Simulation summary

With r2SCAN, we obtain for CaPtF6 [P-31c] a largest ωLO among the polar modes of 648 cm⁻¹. With r2SCAN, we obtain for BaCa2Si3O9 [P-1] a single-axis rms displacement u_rms (Ba, 0 K) of 0.038 angstrom, a single-axis rms displacement u_rms (Ca, 0 K) of 0.049 angstrom, a single-axis rms displacement u_rms (Si, 0 K) of 0.042 angstrom and a single-axis rms displacement u_rms (O, 0 K) of 0.058 angstrom. With r²SCAN with spin–orbit coupling, we obtain for electrons in BaZr4(PO4)6 [R-3] (remark: The electrons are so heavy that they may hop rather than move in bands, which the calculation assumes) a Seebeck coefficient at 600 K and a carrier concentration of 1e+18 cm⁻³ of -757 μV/K, a Seebeck coefficient at 600 K and a carrier concentration of 1e+19 cm⁻³ of -558 μV/K, a Seebeck coefficient at 600 K and a carrier concentration of 1e+20 cm⁻³ of -360 μV/K and a Seebeck coefficient at 600 K and a carrier concentration of 1e+21 cm⁻³ of -164 μV/K. With HSE06 with spin–orbit coupling, we obtain for orthorhombic Ca₂MgSb₂ (calcium magnesium antimonide) [No. 36] an intrinsic conductivity normalised by the relaxation time τ at 600 K of 0.00080 ×10¹⁸ per Ω m s and an intrinsic conductivity normalised by the relaxation time τ at 900 K of 0.023 ×10¹⁸ per Ω m s. With r2SCAN, we obtain for Cu3VO4 [I-42m] (remark: has imaginary modes) a softest phonon mode frequency (negative if unstable) of -65 cm⁻¹, a phonon cutoff frequency of 768 cm⁻¹ and an ωLO,max at Γ of 754 cm⁻¹. With HSE06 with spin–orbit coupling, we obtain for electrons in InSbS3 [Pnma] a peak τ-scaled power factor σS²/τ at 300 K of 6.3 ×10¹⁰ W/(m K² s), a peak τ-scaled power factor σS²/τ at 600 K of 15 ×10¹⁰ W/(m K² s) and a peak τ-scaled power factor σS²/τ at 900 K of 25 ×10¹⁰ W/(m K² s). Calculations on orthorhombic Ca₃CrN₃ (calcium chromium nitride) [No. 63] with r2SCAN yield an average volume per atom of 15.4 Å³/atom. When it is measured, the volume is 15.72 Å³/atom (diffraction). With r2SCAN, we obtain for tetragonal HoOCl [No. 129] (300 K) a κ-weighted median phonon group velocity for transport along the least conductive direction of 1.4 km/s and a median phonon lifetime (heat-carrying modes, minimum-κ direction) of 3.4 ps. Calculations on cubic Cs₃P₆N₁₁ [No. 213] (600 K) with r2SCAN yield a κL of 2.0 W m-1 K-1, a lattice contribution to thermal conductivity in the isotopically pure limit of 2.0 W m-1 K-1, a κL at 100 nm grain size of 1.7 W m-1 K-1, a phonon thermal diffusivity of 0.89 mm²/s, a CV/V of 2.28 MJ/(m³ K) and a heat-capacity-weighted phonon–phonon linewidth in per cent of frequency of 1.4. With r2SCAN, we obtain for pyrite-type NiSe2 [Pa-3] a nearest-neighbour Se–Se distance of 2.38 angstrom and a minimum Ni–Se interatomic distance of 2.52 angstrom. Calculations on cubic Th [No. 225] with r2SCAN yield a root-mean-square Fermi velocity of 0.73 ×10⁶ m/s, an Allen–Dynes logarithmically averaged phonon energy of 8.5 meV, a root-mean-square phonon energy ħω_2 weighted by electron–phonon coupling of 9.4 meV, a λ⟨ω²⟩ of 54 meV², a phonon energy ħω where cumulative λ(ω) reaches λ/2 of 8.5 meV and a highest phonon energy ħω_max of 14 meV. Calculations on LuAu4 [I4/m] with r2SCAN yield a median phonon energy weighted by contribution to the resistivity at 77 K of 8.3 meV.